DFT results

1. TiFe5Si2 (space group P4/mmm): r²SCAN E$_{form}$ -0.30 eV/atom
2. Hf$_{3}$AlN (space group Cmcm, #63): r²SCAN net magnetization 0.00 μB per atom
3. MgTiTeO6 (space group P-31c): r²SCAN net magnetization 0.00 μB per atom
4. Ti$_{7}$In$_{2}$B$_{12}$ (space group P$\bar{6}$m2, #187): GGA-PBEsol net magnetization 0.00 μB per atom
5. GaB$_{4}$As$_{5}$ (space group I$\bar{4}$m2, #119), (100) surface plane: r2SCAN+rVV10 E$_{surf}$ 1.32 J m-2
6. MgSnO2(OH)2 (space group C2/m): r2SCAN+rVV10 bulk modulus K 101 GPa
7. NaLiO (space group Pnma, #62): r²SCAN shear elastic modulus 45 GPa, E-modulus 109 GPa
8. Rb$_{2}$GdScO$_{4}$ (space group P2/c, #13): PBEsol, at the ground state's structure Ce(III) 5d level depth below E$_{C}$ (est.) 0.21 eV
9. RbTbS$_{2}$ (space group R$\bar{3}$m, #166), (0001) surface plane: r²SCAN E$_{surf}$ 0.53 J m-2
10. Tl$_{3}$Sc$_{5}$O$_{12}$ (space group Pm, #6): r²SCAN volume per atom 12.1 Å3/atom
11. 2H-tungsten disulfide (space group P6$_{3}$/mmc, #194): vdW-DF3-opt2 E$_{form}$ -0.90 eV/atom; vs experimental value: formation enthalpy -259.4 kJ/mol (thermochemical tables)
12. AgOs$_{2}$S$_{2}$Cl (space group I4/mmm, #139): r²SCAN volume per atom 20.0 Å3/atom
13. AgSi$_{2}$P$_{3}$ (space group Cc, #9): r²SCAN bulk modulus K 93 GPa
14. Bi$_{2}$NiMn$_{2}$O$_{8}$ (space group C2/m, #12): r2SCAN+U+rVV10 bulk modulus K 144 GPa
15. BaCuSeF (space group P4/nmm, #129), (100) surface plane: r²SCAN E$_{surf}$ 0.52 J m-2
16. CeTh$_{3}$O$_{8}$ (space group Pm$\bar{3}$m, #221): r²SCAN density ρ 9.30 g/cm^3, decomposition energy (negative if stable) 6 meV per atom, cohesive energy (E$_{coh}$) 7.78 eV/atom
17. NiHf(BO$_{3}$)$_{2}$ (space group P2/c, #13): r2SCAN+U highest magnetic moment on any atom 1.74 Bohr magnetons, saturation magnetization 0.00 T, ferromagnetic stabilization energy relative to the lowest competing magnetic order -3 meV per magnetic atom
18. TiSnSeS$_{2}$ (space group Pnma, #62): HSE calculated direct gap E$_{g}$^dir 0.60 eV
19. Ba2HfSe2S2 (space group I4/mmm): rev-vdW-DF2 net magnetization 0.00 μB per atom
20. Be$_{4}$GeN$_{4}$ (space group P4$_{2}$/nmc, #137): r²SCAN volume per atom 7.9 Å3/atom
21. Zr$_{3}$V$_{2}$Sn$_{3}$N (space group P6$_{3}$/mcm, #193): r²SCAN volume per atom 18.0 Å3/atom
22. LiLu$_{2}$I$_{3}$ (space group I4/mmm, #139): r²SCAN density ρ 6.52 g/cm^3, decomposition energy (negative if stable) 136 meV per atom, cohesive energy (E$_{coh}$) 3.36 eV/atom
23. HfZr$_{2}$Si$_{2}$ (space group P4/mbm, #127): r²SCAN shear elastic modulus 100 GPa, E-modulus 243 GPa
24. Ti$_{3}$Tl$_{2}$B$_{4}$ (space group R$\bar{3}$m, #166): r²SCAN density ρ 8.50 g/cm^3, cohesive energy (E$_{coh}$) 5.45 eV/atom, D(E$_{F}$) 0.474 per eV per atom
25. Ti$_{2}$PdBi (space group I4/mmm, #139): r²SCAN E$_{form}$ -0.18 eV/atom
26. face-centered cubic lead, (100) surface plane: r²SCAN E$_{surf}$ 0.31 J m-2; vs experimental value: Pb (Fm-3m): mean surface energy 0.62 J/m² (high temperature, printed temperature unit doubtful)
27. Cs12(HF)(SH)6(SeH)4Te (space group Pm): r2SCAN+rVV10 density ρ 3.92 g/cm^3, decomposition energy (negative if stable) 25 meV per atom, cohesive energy (E$_{coh}$) 2.95 eV/atom
28. Fe$_{2}$Cr$_{4}$O$_{15}$ (space group P1, #1): r2SCAN+U+rVV10 net magnetization 0.00 μB per atom
29. Fe$_{13}$Pt$_{3}$ (space group Amm2, #38): r²SCAN net magnetization 2.40 μB per atom
30. FeB2 (space group R-3m): r²SCAN highest magnetic moment on any atom 1.59 Bohr magnetons, saturation magnetization 0.00 T, Fermi-level spin polarization magnitude 0.00 %, ferromagnetic stabilization energy relative to the lowest competing magnetic order -7 meV per magnetic atom
31. kesterite-type copper zinc germanium sulfide: r²SCAN E$_{form}$ -0.57 eV/atom
32. SrO2 (space group I4/mmm): r2SCAN+rVV10 density ρ 4.83 g/cm^3, cohesive energy (E$_{coh}$) 4.71 eV/atom; vs experimental value: density 4.78 g/cm³